Calculations on antifluorite Mg2Si with GGA-PBEsol yield a volume of 21.1 Å³/atom. As measured, Mg2Si (Fm-3m) has a volume of 21.34 Å³/atom (diffraction).
With DFT-LDA, we obtain for tetragonal Pb2Pd in I4/mcm, tetragonal a volume of 22.3 Å³/atom. In experiments on it, the volume is 22.95 Å³/atom (diffraction).
With MACE-MPA-0 (machine-learned potential), we obtain for monoclinic Bi3PtNi in P21/m, monoclinic a volume of 24.1 Å³/atom.
Calculations on PtPdSe3S in Cm with r2SCAN+D3(BJ) yield a volume of 21.6 Å³/atom.
Calculations on monoclinic Ga3InAs3P in Cm, monoclinic with r²SCAN yield a volume of 23.5 Å³/atom.
With GGA-PBEsol, we obtain for Ag2SbTe2Se in Cmc21 a volume of 28.7 Å³/atom.
Calculations on trigonal WTaTi in P3m1, trigonal with r2SCAN+D3(BJ) yield a volume of 16.5 Å³/atom.
With HSE, we obtain for tetragonal Ta2NaKO6 in P4/mmm, tetragonal a volume of 12.5 Å³/atom.